Mg3PtPd2Ga3 in P-62m was studied in DFT-PBEsol, where its volume equals 17 Å3/atom.
Within SevenNet-l3i5 (machine-learned potential), Co3GaAl3 in R-3m is found to have a volume of 13 Å3/atom.
Within DFT-PBEsol, Al3B2As5 in R3m is found to have a volume of 19 Å3/atom.
Bi2Te3 in Cm was studied in SCAN+rVV10, where its volume equals 35 Å3/atom. In experiments on Bi2Te3 (R-3m), the volume is 33.95 Å³/atom (diffraction).
Within PET-OMat-S (machine-learned potential), Ag5Cu2 in C2/m is found to have a volume of 16 Å3/atom.
Within hybrid DFT (HSE06), LaAgOSe in P4/nmm is found to have a volume of 20 Å3/atom.
Within DFT (r2SCAN), Ga2BP3 in P3m1 is found to have a volume of 17 Å3/atom.
AgF in P6_3/mmc was studied in DFT (r2SCAN), where its volume equals 14 Å3/atom. When AgF (Fm-3m) is measured, the volume is 14.89 Å³/atom (diffraction).
Within OFR2, SrPb3 in Pm-3m is found to have a volume of 30 Å3/atom. In experiments on SrPb3 (P4/mmm), the volume is 30.84 Å³/atom (diffraction).
PdAgZnIn in F-43m was studied in DFT-PBEsol, where its volume equals 16 Å3/atom.
Hf4Zr3Ti3CuRh in R3m was studied in DFT-PBEsol, where its volume equals 19 Å3/atom.
Within DFT (r2SCAN), ErAu4 in I4/m is found to have a volume of 19 Å3/atom.
Within hybrid DFT (HSE06), MnP-type MoAs is found to have a volume of 16 Å3/atom.
WPt5 in R32 was studied in PET-MAD-S 1.6 (machine-learned potential), where its volume equals 15 Å3/atom.
Within DFT-PBEsol, Al6N5P in R3 is found to have a volume of 12 Å3/atom.
RbKMg2Bi2 in P4mm was studied in mBEEF, where its volume equals 35 Å3/atom.
Within MACE-MPA-0 (machine-learned potential), Zr2Nb2Ta4SiGe3 in I4mm is found to have a volume of 18 Å3/atom.
Within BEEF-vdW, Hf2ZrPdNiCuAl3 in Pm is found to have a volume of 17 Å3/atom.
Zr2SnWS6Se2 in Cm was studied in r²SCAN+rVV10, where its volume equals 23 Å3/atom.
Hf2NiSi2 in P4/mbm was studied in PET-OMat-S (machine-learned potential), where its volume equals 16 Å3/atom.
Mg2AgGaSe2S2 in Fmm2 was studied in DFT (r2SCAN), where its volume equals 24 Å3/atom.
CdTe in Pnma was studied in DFT (r2SCAN), where its volume equals 35 Å3/atom. As measured, CdTe (F-43m) has a volume of 34.01 Å³/atom (diffraction).
Ba3SnN in P63/mmc was studied in PET-OMAD-S (machine-learned potential), where its volume equals 33 Å3/atom.
Within WC, LaLuO3 in R-3 is found to have a volume of 15 Å3/atom.